Calculated properties

According to HSE06@PBE, Ag2WO4 (silver tungstate) [Fd-3m, No. 227] has a calculated smallest direct gap of 3.232 eV. When Ag2WO4 (Fd-3m) is measured, the band gap is 3.21 eV (powder, diffuse reflectance).

According to rSCAN, Ba2CdB6O12 [R-3, No. 148] (sheared by +4.5% between the [1-100] and [0001] axes) has a calculated band gap of 4.82 eV. When unstrained Ba2CdB6O12 (R-3) is measured, the band gap is 4.59 eV (powder, UV-vis-NIR diffuse reflectance).